Computed values

tetragonal potassium tetrafluoropalladate(II) (K2PdF4) (P4/mmm) was studied in r2SCAN, where its net spin moment equals 0.0 μB per atom. chalcopyrite manganese germanium diphosphide was studied in r2SCAN, where its volume equals 21 Å^3/atom. orthorhombic Rb-Au-Zn compound Rb2Au2Zn (Cmcm) was studied in r2SCAN, where its enthalpy of formation equals -0.2 eV atom⁻¹. Bi2Sc2Hf3S12 (P1) was studied in r²SCAN+rVV10, where its mass density equals 5.36 g/cm^3, its energy above the convex hull of competing phases equals 52 meV atom⁻¹ and its cohesive energy (E_coh) equals 5.22 eV atom⁻¹. Within HSE06, chalcopyrite AgAlSe2 (I-42d) is found to have a calculated VBM–CBM gap of 2.4 eV. When it is measured, the band gap is 2.55 eV. orthorhombic iron(II,III) oxide (Fe3O4) (Imma) was studied in HSE06, where its Eg (HSE06) equals 0.84 eV. Rb2KScF6 (I4/m) was studied in HSE06, where its calculated VBM–CBM gap equals 8.8 eV. orthorhombic Na6UMg2P (sodium uranium magnesium phosphide) (Pmmn) was studied in r2SCAN, where its enthalpy of formation equals -0.2 eV atom⁻¹.